DFT results

Compound & Symmetry & Case & experiment & Method & Remark & Result \\
\hline
BeMg2SSe2 & Imm2 & - & - & DFT (PBEsol) & - & average electron effective mass 0.24 m₀ \\
Ir$_2$GaGe & Pmc2$_1$ & superlattice, 1/1 stacking & - & DFT (PBEsol) & - & density of states N(E) averaged over approximately E$_F$ ± 0.4 eV 0.332 states/eV per atom \\
Sr4CdInSi2 & Pmm2 & 1 + 1 superlattice & - & DFT (PBEsol) & - & optical reflectivity at a wavelength of 589 nm 43.49 %; n(589 nm) 2.629; extinction coefficient k at 589 nm 2.333; n(193 nm) 0.950; extinction coefficient k at 193 nm 1.625 \\
Ag$_2$O$_3$ & Fdd2 & - & formation enthalpy = 33.9 kJ/mol, or 0.0703 eV/atom (298 K) & MACE-MPA-0+D3(BJ) (machine-learned potential) & - & enthalpy of formation -0.09 eV/atom \\
Sc$_2$HfIn & P4/mmm & - & - & DFT-LDA & - & density of states N(E) averaged over approximately E$_F$ ± 0.4 eV 1.017 states/eV per atom \\
LaAgPb & P6$_3$mc & - & - & r2SCAN meta-GGA & - & density of states N(E) averaged over approximately E$_F$ ± 0.4 eV 0.233 states/eV per atom \\
Mg$_2$ScN & R$\bar{3}$m & - & - & r2SCAN meta-GGA & - & enthalpy of formation -0.38 eV/atom \\
V3Mo3Si2 & R-3 & 2 + 2 superlattice & - & HSE06 hybrid DFT & - & enthalpy of formation -0.54 eV/atom \\
Co$_2$AlSi$_2$ & P$\bar{3}$m1 & - & - & PBEsol+DMFT & - & largest long-lived d-shell local moment in the paramagnetic state 0.035 Bohr magnetons; highest instantaneous on-site magnetic moment of the d electrons 1.284 Bohr magnetons; quasi-particle mass in units of the bare band mass 1.186 \\
TbYCuInC & Pmmm & superlattice, 1/1 stacking & - & r2SCAN meta-GGA & doubtful: it includes the strain energy of another functional's geometry & enthalpy of formation -0.35 eV/atom \\
CoRuNiAl & P4/nmm & superlattice, 1/1 stacking & - & SevenNet-0 (machine-learned potential) & - & mean atomic volume 12.3 Å³ per atom \\
InBiTeSe & P3m1 & superlattice, 3/3 stacking & - & r2SCAN meta-GGA & - & bulk modulus 33 GPa \\
FeCo4ZnGa2 & P4/mmm & - & - & DFT-LDA & - & bulk modulus 228 GPa \\
Zn$_2$SiGeP$_4$ & Pm & superlattice, 1/1 stacking & - & r2SCAN+D3(BJ) & - & density of states N(E) averaged over approximately E$_F$ ± 0.4 eV 0.112 states/eV per atom \\
CsPbP & R3m & - & - & DFT (PBEsol) & - & mean atomic volume 34.5 Å³ per atom \\
A15 V3Ga & Pm-3n & - & density = 6.64 g/cm³ (x-ray lattice parameters), a = 4.816 Å (A15) & r2SCAN meta-GGA & - & D$_{calc}$ 6.837 g/cm3; mean NN distance 2.452 Å; unit-cell parameter a 4.764 Å; average bond length from Ga to its 12 closest atoms 2.663 Å \\
β-PdCu & - & - & - & MS2 & - & density of states N(E) averaged over approximately E$_F$ ± 0.4 eV 1.117 states/eV per atom \\
Sr$_6$SnSiO$_2$ & P4/mmm & superlattice, 1/1 stacking & - & MACE-MPA-0 (machine-learned potential) & - & enthalpy of formation -1.46 eV/atom \\
ZnSiSbAs & C2 & 3 + 3 superlattice & - & DFT (PBEsol) & - & average electron effective mass 0.06 m₀ \\
SiGe & P2$_1$ & superlattice, 2/2 stacking & - & HSE06 hybrid DFT & - & threshold energy for strong absorption (10 per micrometer) 1.921 eV; optical reflectivity at a wavelength of 589 nm 51.94 %; n(589 nm) 5.938; extinction coefficient k at 589 nm 1.136; n(193 nm) 1.102; extinction coefficient k at 193 nm 2.854 \\
Fe2GaGe & Fm-3m & - & - & MACE-MPA-0 (machine-learned potential) & - & modulus of rigidity (Hill average) 58.68 GPa; VRH-averaged elastic modulus E 154.4 GPa; stiffness matrix element C11 192.1 GPa; stiffness matrix element C12 113.9 GPa; stiffness matrix element C44 77.02 GPa; highest phonon frequency at q = 0 for the cell used in the calculation 213.2 cm⁻¹ \\
MgCdTeSe & P4/mmm & superlattice, 1/1 stacking & - & r2SCAN meta-GGA & - & mean atomic volume 24.7 Å³ per atom \\
Hf$_2$ZrTiSi$_4$ & Pm & - & - & DFT-LDA & - & density of states N(E) averaged over approximately E$_F$ ± 0.4 eV 0.338 states/eV per atom \\
Mg$_4$Ru$_2$CuAg & P4/mmm & superlattice, 1/1 stacking & - & HSE12s & - & calculated bandgap 0.00 eV \\
Ti2CdZnO6 & R3 & 1 + 1 superlattice & - & r2SCAN meta-GGA & doubtful & average electron effective mass 2.37 m₀ \\
Tl$_2$K$_2$SeS & Pmc2$_1$ & superlattice, 1/1 stacking & - & r2SCAN meta-GGA & - & D$_{calc}$ 5.191 g/cm3; mean NN distance 3.012 Å; unit-cell parameter a 4.920 Å; lattice constant b 10.45 Å; unit-cell parameter c 7.440 Å; average bond length from S to its 7 closest atoms 3.128 Å \\
Mo$_4$Rh$_2$CoNi & Pmm2 & superlattice, 1/1 stacking & - & SevenNet-0 (machine-learned potential) & - & highest phonon frequency at q = 0 for the cell used in the calculation 218.3 cm⁻¹ \\
NiPdSi & P4/nmm & - & - & mBEEF & - & optical reflectivity at a wavelength of 589 nm 54.91 %; n(589 nm) 2.767; extinction coefficient k at 589 nm 3.218; n(193 nm) 1.678; extinction coefficient k at 193 nm 1.972 \\
PdCuSe$_4$ & P2/m & - & - & rSCAN & - & calculated bandgap 0.00 eV \\
NaCl-type HgS & - & - & HgS (F-43m): volume = 25.05 Å³/atom (diffraction) & r2SCAN meta-GGA & - & mean atomic volume 21.2 Å³ per atom \\
CdZn$_2$BiSb & P3m1 & superlattice, 1/1 stacking & - & r2SCAN meta-GGA & - & D$_{calc}$ 7.610 g/cm3; mean NN distance 2.806 Å; unit-cell parameter a 4.356 Å; unit-cell parameter c 7.620 Å; average bond length from Bi to its 7 closest atoms 2.968 Å; average bond length from Sb to its 7 closest atoms 2.876 Å \\
WMoRh$_2$ & P4/mmm & - & - & rSCAN & - & density of states N(E) averaged over approximately E$_F$ ± 0.4 eV 0.570 states/eV per atom \\